First-principles data

| crystal | space group | system | functional | remark | net magnetic moment μ [μB per atom] | expt. |
|---|---|---|---|---|---|---|
| intermetallic Co4Cu5Ni | No. 10 | +1.6% uniaxial strain along [100], other dimensions held | r2SCAN meta-GGA | - | 0.8 | - |
| vanadium nickel silicide VNiSi | No. 189 | - | AM05 | not the ground state | 0.1 | - |
| chromium titanium niobium nitride CrTi2NbN4 | No. 8 | spins 120° spiral | DFT (PBEsol) | - | 0.0 | - |
| Fe3Pd | P2/m | - | DFT (PBEsol) | - | 2.1 | - |
| silver manganese vanadium sulfide Ag3Mn3VS8 | No. 166 | on the lattice of Ag3Mn3VSe8 | r2SCAN meta-GGA | - | 0.9 | - |
| intermetallic MgNi5 | No. 189 | - | DFT (PBEsol) | - | 0.3 | - |
| lanthanum iron iridium silicide La2FeIr4Si3 | No. 115 | - | mBEEF | not the ground state | 0.2 | - |
| USAs | No. 129 | - | PBEsol+SOC | doubtful | 0.5 | saturation moment per atom = 0.39 μB (4.2 K, spontaneous moment from easy-axis magnetisation) |
| lithium manganese chloride Li2MnCl4 | No. 121 | +1.6% biaxial strain in the (001) plane | DFT (PBEsol) | - | 0.7 | - |
| intermetallic Co7Ni5 | No. 25 | +2% uniaxial strain along [001] | r2SCAN meta-GGA | - | 1.3 | - |
| intermetallic TiCo4Pt | No. 216 | -0.5% biaxial strain in the (111) plane | DFT (PBEsol) | - | 0.9 | - |
| MnRu2Li | R-3m | at 3 GPa | TASK | - | 0.0 | - |
| intermetallic MnNi5Al | No. 123 | - | r2SCAN meta-GGA | not the ground state | 0.1 | - |
| Co2Cu5Ni5 | C2/m | +0.75% biaxial strain in the (001) plane | DFT (PBEsol) | - | 0.5 | - |
| CaCuO2 | Pmmn | - | HSE06 hybrid DFT | - | 0.2 | - |
| awaruite (FeNi3) | - | - | WC | - | 1.2 | saturation moment per atom = 1.2 μB (Cu3Au type, ordered, approximate) |
| niobium manganese telluride NbMn2Te6 | No. 12 | -0.8% biaxial strain in the (010) plane | rVV10 | - | 0.4 | - |
| chromium mercury telluride CrHgTe4 | No. 10 | - | mTASK | - | 0.0 | - |
| InGaCrAlO6 | R3 | spins 120° spiral | PBEsol+U | - | 0.0 | - |
| intermetallic Co4AgRu5 | No. 123 | on the lattice of Co4AgAl5 | rev-vdW-DF2 | - | 0.5 | - |
| intermetallic Mn5Ni6Al | No. 71 | - | HSE03 | - | 2.2 | - |
| HfTiBr6 | P-31m | +3% biaxial strain in the (11-20) plane | r²SCAN+D3(BJ) | doubtful: the run may have ended in a false, metastable or unconverged electronic or spin state | 0.1 | - |
| intermetallic Fe5Ga | No. 164 | - | r2SCAN meta-GGA | - | 2.1 | - |
| Sr2FeWO6 | Fm-3m | - | r2SCAN meta-GGA | - | 0.4 | - |